Simulation summary

With r²SCAN+U, we obtain for triclinic MgFe5O9 (P-1, no. 2) a bulk modulus of 196 GPa.
Calculations on rhombohedral Hf8Cd2Al2N5 (R3m, no. 160) with r2SCAN yield a bulk modulus of 161 GPa.
With r2SCAN, we obtain for BiSc3Ti5O16 (C2/m) a bulk modulus of 106 GPa.
Calculations on KNaBaCu4O8 (Pmmn) with r²SCAN+U yield a bulk modulus of 57 GPa.
Experimentally, SnCl2 (Pnma) has a bulk modulus of 31 GPa (powder, high-pressure XRD equation of state). Calculations on cotunnite-type SnCl2 (Pnma) with r²SCAN+rVV10 yield a bulk modulus of 21 GPa.
With r2SCAN, we obtain for triclinic NiPdAu5CdIn (P1, no. 1) a bulk modulus of 140 GPa.
Calculations on tetragonal W3Ge (P4/mmm, no. 123) with r2SCAN yield a bulk modulus of 264 GPa.
In experiments on Bi2O3 (P21/c), the bulk modulus is 85.4 GPa (alpha, monoclinic, powder, 300 K, high-pressure synchrotron XRD). With r2SCAN, we obtain for monoclinic bismuth sesquioxide a bulk modulus of 55 GPa.
With r²SCAN+rVV10, we obtain for orthorhombic BaLa9As8SeS (Pmmm, no. 47) a bulk modulus of 69 GPa.
With r2SCAN, we obtain for tetragonal ScZr2VN4 (I4/mmm, no. 139) a bulk modulus of 243 GPa.
Calculations on orthorhombic Ba3Cu2Ge2 (Immm, no. 71) with r²SCAN+rVV10 yield a bulk modulus of 36 GPa.
Experiment gives WO3 (P21/c) a bulk modulus of 27 GPa. Calculations on trigonal tungstia (P-3, no. 147) with r2SCAN yield a bulk modulus of 129 GPa.
Calculations on tetragonal Cu3AsS4 (I-42m, no. 121) with r2SCAN yield a bulk modulus of 82 GPa.
With r2SCAN, we obtain for ZnAl2As2Te (C2221) a bulk modulus of 65 GPa.
Calculations on tetragonal Li2BiCu4O8 (I4/mmm, no. 139) with r2SCAN yield a bulk modulus of 115 GPa.
With r2SCAN, we obtain for orthorhombic Pd3Se (Cmcm, no. 63) a bulk modulus of 112 GPa.
With r2SCAN, we obtain for tetragonal Ti2Fe4AlSb (P4/mmm, no. 123) a bulk modulus of 212 GPa.
Calculations on trigonal In2Ga2V2O11 (P321, no. 150) with r²SCAN+rVV10 yield a bulk modulus of 72 GPa.
With r²SCAN+U+rVV10, we obtain for orthorhombic MoB2O6 (Pbcm, no. 57) a bulk modulus of 41 GPa.
With r2SCAN, we obtain for rhombohedral RbHf6N7 (R3m, no. 160) a bulk modulus of 197 GPa.
With r²SCAN+rVV10, we obtain for K2Ag3Cd (P63/mmc) a bulk modulus of 37 GPa.
With r2SCAN, we obtain for ZnSc5GaAl4O16 (C2/m) a bulk modulus of 194 GPa.
With r2SCAN, we obtain for CaAl3SiN5 (P21) a bulk modulus of 187 GPa.
With r2SCAN, we obtain for tetragonal Ti21N23 (P4/mmm, no. 123) a bulk modulus of 269 GPa.